Simulation summary

Bi8Te9 (bismuth telluride) (R-3m, no. 166)
functional: r2SCAN+rVV10
V/N: 35.0 Å3/atom
lab value: volume = 34.02 Å³/atom (diffraction)

SbTe2 (P21/m, no. 11)
functional: r2SCAN+D4
V/N: 35.5 Å3/atom

ilmenite-type ZnTiO3
functional: DFT-r2SCAN
V/N: 10.3 Å3/atom

Pb7CuSn24Te32 (lead copper tin telluride) (R3m, no. 160)
functional: DFT-r2SCAN
V/N: 33.3 Å3/atom

Cs2V5O13 (cesium vanadium oxide) (I4mm, no. 107)
functional: r2SCAN+U
V/N: 17.9 Å3/atom

MoRh18Zn10B8 (molybdenum rhodium zinc boride) (P4/mbm, no. 127)
functional: DFT-r2SCAN
V/N: 12.2 Å3/atom

Ta5Mo4Co (P4/mmm)
functional: DFT-PBEsol
V/N: 15.9 Å3/atom

Sc6O (scandium oxide) (P-31m, no. 162)
functional: DFT-PBEsol
V/N: 20.1 Å3/atom

NaAl5Ti2O12 (Pbam)
functional: DFT-HSE06
V/N: 10.1 Å3/atom
lab value: volume = 10.28 Å³/atom (diffraction)

Rh-Cu compound RhCu2 (P-3m1, no. 164)
functional: r2SCAN+rVV10
V/N: 12.3 Å3/atom

In8BiAs7 (indium bismuth arsenide) (F-43m, no. 216)
functional: DFT-PBEsol
V/N: 29.3 Å3/atom

Sc24Zn12SiN12 (Amm2, no. 38), no spin
functional: DFT-r2SCAN
V/N: 15.0 Å3/atom

Pt4Cu3Sn (I4/mmm)
functional: DFT-r2SCAN
V/N: 14.4 Å3/atom

PdIn16Nb15O48 (palladium indium niobium oxide) (P1, no. 1)
functional: r2SCAN+rVV10
V/N: 15.8 Å3/atom

SiSeS (P21/c, no. 14)
functional: r2SCAN+D4
V/N: 25.3 Å3/atom

Ga3O3N (R-3m, no. 166)
functional: DFT-HSE06
V/N: 10.2 Å3/atom

BaNd2ZnO5 (barium neodymium zinc oxide) (I4/mcm, no. 140)
functional: DFT-r2SCAN
V/N: 14.7 Å3/atom
lab value: volume = 14.72 Å³/atom (diffraction)

PdGa7Al8Sb16 (P1)
functional: DFT-PBEsol
V/N: 28.7 Å3/atom

HfWO5 (hafnium tungsten oxide) (C2/c, no. 15)
functional: DFT-HSE06
V/N: 17.4 Å3/atom

ordered Sn0.5Ge0.25Si0.25 (I-42d, no. 122)
functional: DFT-HSE06
V/N: 27.9 Å3/atom

Ca-Pd-Sn compound Ca2Pd2Sn (C2/c, no. 15)
functional: DFT-r2SCAN
V/N: 22.8 Å3/atom

Zr8CN2 (C2/m, no. 12)
functional: DFT-r2SCAN
V/N: 18.0 Å3/atom

Ta2Cr3Si (tantalum chromium silicide) (P63/mmc, no. 194)
functional: DFT-PBEsol
V/N: 13.4 Å3/atom

CsAuSiS3 (C2/m, no. 12)
functional: r2SCAN+rVV10
V/N: 28.0 Å3/atom

Ta-Mn compound TaMn2 (Cm, no. 8), no spin
functional: DFT-r2SCAN
V/N: 12.9 Å3/atom
lab value: TaMn2 (P63/mmc): volume = 13.26 Å³/atom (diffraction)

two-layer pseudowollastonite (CaSiO3)
functional: r2SCAN+rVV10
V/N: 13.0 Å3/atom
lab value: volume = 13.27 Å³/atom (diffraction)

Ca2AlTiSi2O9F (P1, no. 1)
functional: DFT-r2SCAN
V/N: 11.2 Å3/atom

KLiSe2O7 (P-1, no. 2)
functional: DFT-r2SCAN
V/N: 14.3 Å3/atom

Ac-Hg-Bi compound AcHgBi2 (P4/nmm, no. 129)
functional: DFT-PBEsol
V/N: 30.1 Å3/atom

Hf3N4 (hafnium nitride) (Pnma, no. 62)
functional: DFT-r2SCAN
V/N: 11.5 Å3/atom
lab value: Hf3N4 (I-43d): volume = 10.75 Å³/atom (diffraction)

Sr24Ca7SnO32 (strontium calcium tin oxide) (R3m, no. 160)
functional: PBE0
V/N: 16.5 Å3/atom

Bi3SbS6 (P-1), no spin
functional: r2SCAN+rVV10
V/N: 26.2 Å3/atom